Simulation summary

1. monoclinic Ca1 Ge4 O9 [C2]: r²SCAN mean atomic volume 12.2 Å³/atom
2. L12 NiPt3: r²SCAN mean atomic volume 14.3 Å³/atom
3. trigonal N1 Zr4 [P-3m1]: r²SCAN mean atomic volume 19.2 Å³/atom
4. orthorhombic O5 Ti2 Y1 [Pmmn]: r²SCAN mean atomic volume 12.7 Å³/atom
5. SrAlTaO5 [C2/c]: r2SCAN+rVV10 mean atomic volume 13.1 Å³/atom
6. orthorhombic Ba1 Cu1 S3 Sc1 [Cmcm]: r²SCAN mean atomic volume 21.4 Å³/atom
7. trigonal Ca2 Se3 Y1 [P-3m1]: r2SCAN+rVV10 mean atomic volume 24.8 Å³/atom
8. orthorhombic Al7 Cu5 Sr1 [Imm2]: r²SCAN mean atomic volume 15.1 Å³/atom
9. Hg2Zn2Te3S [C2]: r2SCAN+rVV10 mean atomic volume 28.7 Å³/atom
10. TlSrI3 [Cmcm]: rev-vdW-DF2 mean atomic volume 42.4 Å³/atom
11. monoclinic O4 Pt1 Se1 [C2/c]: r²SCAN mean atomic volume 16.2 Å³/atom
12. Mg2Ga2SeS4 [P-3m1]: rev-vdW-DF2 mean atomic volume 20.9 Å³/atom
13. NiO2 [R-3m]: r2SCAN+U mean atomic volume 10.3 Å³/atom
14. monoclinic Ba1 F8 Y2 [C2/m]: r²SCAN mean atomic volume 14.0 Å³/atom
15. alpha-BeSO4: r2SCAN+rVV10 mean atomic volume 11.2 Å³/atom [experiment: volume 11.59 Å³/atom (diffraction)]
16. AgCuHgSiS4 [I-4]: r2SCAN+rVV10 mean atomic volume 20.4 Å³/atom
17. monoclinic Li11 Mn13 O32 [C2/m]: r2SCAN+U mean atomic volume 9.6 Å³/atom
18. TbMn4Al8 [I4/mmm]: r²SCAN mean atomic volume 15.5 Å³/atom
19. famatinite-type Cu3AsSe4: r²SCAN mean atomic volume 21.4 Å³/atom
20. tetragonal Cs1 Na1 Te1 [P4/nmm]: HSE06+D3 mean atomic volume 37.1 Å³/atom
21. Cd4TeS3 [R3m]: HSE06 mean atomic volume 27.7 Å³/atom
22. trigonal As7 La2 Pd12 [P-3]: r²SCAN mean atomic volume 17.4 Å³/atom
23. monoclinic Ag1 Al1 Cd1 Te3 [Cc]: r²SCAN mean atomic volume 32.2 Å³/atom
24. monoclinic As1 Mg1 P1 Sn1 [Cc]: HSE06 mean atomic volume 26.2 Å³/atom